Simulation summary

We ran PET-OMAD-S (machine-learned potential) on In4GaAs3Sb2 (R3m) (remark: without LO-TO splitting) and found that its ω_max(Γ) is 216 cm⁻¹.
When Ca2Rh3As (R-3m) (+0.5% equibiaxial strain in (0001)) is calculated with DFT-PBEsol (remark: without LO-TO splitting), the ω_max(Γ) is 272 cm⁻¹.
When ordered Ga0.2In0.8As0.6P0.4 (R3m) (pressurized to 2 GPa) is calculated with PET-OMat-S (machine-learned potential) (remark: without LO-TO splitting), the ω_max(Γ) is 322 cm⁻¹.
We ran PET-OMAD-S (machine-learned potential) on RbMgSbI6 (P312) (at 4 GPa) (remark: without LO-TO splitting) and found that its ω_max(Γ) is 257 cm⁻¹.
We ran PET-OMAD-S (machine-learned potential) on NbCoSi (F-43m) (remark: without LO-TO splitting) and found that its ω_max(Γ) is 334 cm⁻¹.
We ran GFN1-xTB (tight binding) on In5NP2As2 (R3m) (pressurized to 3 GPa) (remark: without LO-TO splitting) and found that its ω_max(Γ) is 459 cm⁻¹.
When PdPtNi2 (P4/mmm) is calculated with EAM (force field) (remark: without LO-TO splitting), the ω_max(Γ) is 258 cm⁻¹.
Experiment gives SiO2 (P41212) a highest zone-centre phonon of 1196 cm⁻¹ (powder, infrared spectroscopy). We ran DFT-PBEsol on alpha-cristobalite SiO2 (P41212) (remark: without LO-TO splitting) and found that its ω_max(Γ) is 1178 cm⁻¹.